Simulation summary

GGA-PBEsol run on YNi2GeP (I4mm) (remark: without LO-TO splitting) finished: top zone-centre optical mode = 344 1/cm
PET-OMat-S (machine-learned potential) run on SeSn₄Te₄Zn (I4mm, No. 107) finished: enthalpy of formation = -0.3 eV/atom
GGA-PBEsol run on paramontroseite O₂V finished: calculated VBM–CBM gap = 0.0 eV; vs experiment: O2V (P21/c): band gap = 0.6 eV (298 K)
GGA-PBEsol run on AgO₃Ta (R-3c, No. 167) finished: V/N = 12 Å^3/atom; vs experiment: AgO3Ta (R3c): volume = 12.10 Å³/atom (diffraction)